SrSi (Pnma) was studied in PBEsol+SOC (remark: doubtful: it includes the strain energy of another functional's geometry), where its formation energy per atom equals -0.50 eV per atom. When SrSi (Cmcm) is measured, the formation enthalpy is -103.4 kJ/mol (powder, 298 K, Knudsen effusion mass spectrometry and weight loss).
Within PET-MAD-S 1.6 (machine-learned potential), Sc4Zn3Al (R-3m) is found to have a formation energy per atom of -0.46 eV per atom.
Within r²SCAN, Rb$_{2}$NbCl$_{3}$F (#71) is found to have a formation energy per atom of -1.86 eV per atom.
LiVO$_{3}$ (#8) was studied in r2SCAN+D3(BJ)-ATM, where its formation energy per atom equals -2.48 eV per atom.
Within r2SCAN+D3(BJ), BeCdZn$_{4}$S$_{2}$TeSe$_{3}$ (#1) (remark: doubtful: it includes the strain energy of another functional's geometry) is found to have a formation energy per atom of -0.81 eV per atom.
Within LDA, Rb$_{2}$ZrClI$_{4}$Br (#107) is found to have a formation energy per atom of -1.71 eV per atom.
Within r2SCAN+D3(BJ), ordered Hf$_{0.75}$Zr$_{0.25}$Cl$_{2}$ (#160) is found to have a formation energy per atom of -1.90 eV per atom.
CaTiNbIr$_{2}$ (#119) was studied in r²SCAN, where its formation energy per atom equals -0.68 eV per atom.
Within vdW-DF-C09, MoW3Ir2Cu2 (C222) (remark: doubtful: it includes the strain energy of another functional's geometry) is found to have a formation energy per atom of 0.12 eV per atom.
Within r²SCAN, ScAuO$_{2}$ (#194) is found to have a formation energy per atom of -2.44 eV per atom.
Within SCAN, Li$_{2}$CN$_{2}$ (#166) (remark: doubtful: it includes the strain energy of another functional's geometry) is found to have a formation energy per atom of -0.77 eV per atom.
ZrInSe (#129) was studied in r²SCAN, where its formation energy per atom equals -0.91 eV per atom.
Ca2Pd4SiGeAs2 (Amm2) was studied in vdW-DF-cx (remark: doubtful: it includes the strain energy of another functional's geometry), where its formation energy per atom equals -0.78 eV per atom.
Within GGA-PBEsol, Zr$_{3}$CoNi$_{2}$Al$_{3}$ (#189) is found to have a formation energy per atom of -0.63 eV per atom.
LaY$_{2}$Ga (#25) was studied in MS-PBEl (remark: doubtful: it includes the strain energy of another functional's geometry), where its formation energy per atom equals -0.20 eV per atom.
Within r²SCAN, Li$_{2}$SrTiO$_{4}$ (#121) is found to have a formation energy per atom of -2.92 eV per atom.
Within PET-MAD-S 1.6 (machine-learned potential), BaB$_{2}$SiTe$_{6}$ (#1) is found to have a formation energy per atom of -0.36 eV per atom.
ZrRuNiMg (#216) was studied in HSE06, where its formation energy per atom equals -0.43 eV per atom.
Within r²SCAN, CuV$_{2}$O$_{6}$ (#2) is found to have a formation energy per atom of -2.12 eV per atom.
Within BLYP, LaIrAu (#187) is found to have a formation energy per atom of -0.72 eV per atom.
Hf2Pd (I4/mmm) was studied in LAK, where its formation energy per atom equals -0.44 eV per atom.
cubic Laves phase ZrCr$_{2}$ was studied in RPA@r2SCAN, where its formation energy per atom equals -0.09 eV per atom.
Within optB88-vdW, Y$_{2}$La$_{4}$Pd$_{3}$Pt$_{3}$ (#139) (remark: doubtful: it includes the strain energy of another functional's geometry) is found to have a formation energy per atom of -1.04 eV per atom.
RuCu$_{7}$ (#225) was studied in GGA-PBEsol, where its formation energy per atom equals 0.15 eV per atom.
TiNi$_{2}$B$_{2}$ (#139) was studied in r2SCAN+rVV10, where its formation energy per atom equals -0.63 eV per atom.
Within rVV10, VZr$_{2}$S$_{3}$Se$_{3}$ (#156) is found to have a formation energy per atom of -1.23 eV per atom.
Li$_{9}$NTe$_{3}$ (#221) was studied in PET-OMat-S (machine-learned potential), where its formation energy per atom equals -0.84 eV per atom.
RbWF6 (R-3) was studied in r2SCAN+rVV10 (remark: doubtful: the cells may be in different spin or electronic states, so their differences needn't come from the stated change), where its formation energy per atom equals -2.93 eV per atom. When RbWF6 (phase not stated) is measured, the formation enthalpy is -2236 kJ/mol (single crystal).
LaZn$_{4}$Ag$_{2}$ (#139) was studied in r²SCAN, where its formation energy per atom equals -0.24 eV per atom.
Within HSE06, V$_{5}$FeRu$_{2}$ (#65) is found to have a formation energy per atom of -0.22 eV per atom.
Ge4SeTe3 (P4/mmm) was studied in PET-OMAD-S (machine-learned potential), where its formation energy per atom equals -0.11 eV per atom.
Within GGA-PBEsol, La$_{6}$AsPSe$_{4}$ (#12) is found to have a formation energy per atom of -1.91 eV per atom.